Q: What does PBE give for Zn3Cd2S4Te (11-20) in R3m (4.1 Å slab)?
A: The average nearest-neighbor distance is 2.349 Å, the vertical distance between the film's topmost and bottommost nuclei is 3.324 Å and the minimum distance between any two atoms is 2.263 Å.

Task: estimate the LDA result for MgAlScO4 in R3m.
Answer: hole eff. mass (directional harmonic avg.) 1.959 m_e

Q: What does PBEsol give for Zn3MgO4 (11-20) in P3m1 (8.1 Å slab)?
A: The calculated VBM–CBM gap is 1.65 eV.
As measured, Mg0.25Zn0.75O (alloy, wurtzite, P63mc) has a band gap of 3.8 eV (film, 300 K, optical absorption).

Task: estimate the HSE06 result for a neutral Ga(Te) center in a sheet of GaTe (supercell of 36 atoms) (remark: doubtful).
Answer: EA 4.66 eV

Q: What does PBE give for a (110) film of TaB (thickness of about 11 Å, with substitution of the outermost Ta by Zr)?
A: The work function is 3.43 eV.

Task: estimate the PBEsol result for a neutral V(O) center (site 2 of 3) in theta-Al2O3 (oxygen-rich, 30 atoms/cell).
Answer: ΔE_f 6.32 eV

Q: What does MACE-MPA-0+D3(BJ) (machine-learned potential) give for a C(N) center (site 7 of 8) in Ge3Si3N8 in Pm (substituted fraction x = 1/16)?
A: The energy of substitution is 2.72 eV.

Task: estimate the PBE+D3(BJ) result for an Al(Sn) center in PtSnS2Se2 in P3m1 (substituted fraction x = 1/4).
Answer: calculated energy of the lowest unoccupied state relative to the highest occupied state 0.000 eV

Task: estimate the PET-OMAD-S (machine-learned potential) result for a neutral Se-on-Te antisite (6-fold site) in PbGe2SeTe2 in P3m1 (24-atom cell, from the pure elements).
Answer: ΔE_f -0.18 eV

Q: What does PBE give for NiIrSi2 (010) in Pmc21 (12.0 Å slab)?
A: The work function is 4.65 eV.

Task: estimate the rev-vdW-DF2 result for a Cl(Te) center in CdTe (substituted fraction x = 1/16) (remark: doubtful: it includes the strain energy of another functional's geometry).
Answer: energy of substitution 0.03 eV

Task: estimate the PBEsol result for a neutral Pt(i) center in ZnPt5P in P4/mmm (28-atom cell, chemical potentials of the pure elements) (remark: doubtful: it includes the strain energy of another functional's geometry).
Answer: ΔE_f 2.80 eV

Q: What does PBE give for Si substituting for P in zinc-blende AlP in F-43m (1 in 16)?
A: The calculated widest gap in the density of states around E_F is 1.345 eV and the calculated energy of the lowest unoccupied state relative to the highest occupied state is 0.000 eV.
In experiments on undoped AlP (cubic, F-43m), the band gap is 2.4 eV (298 K).

Task: estimate the PBE result for a neutral S(i) center in antifluorite Na2S (supercell of 48 atoms).
Answer: largest host-atom relaxation distance 1.031 Å

Task: estimate the LDA result for a sheet of SnO in Pmn21 (layer count 1).
Answer: VBM depth below vacuum 5.66 eV
As measured, SnO (P4/nmm) has an ionisation energy of 4.65 eV (film, p-type, measured in air, photoelectron spectroscopy in air).

Q: What does SevenNet-0 (machine-learned potential) give for PdAg2P2O7 in C2/c?
A: The ΔH_f is -1.42 eV per atom.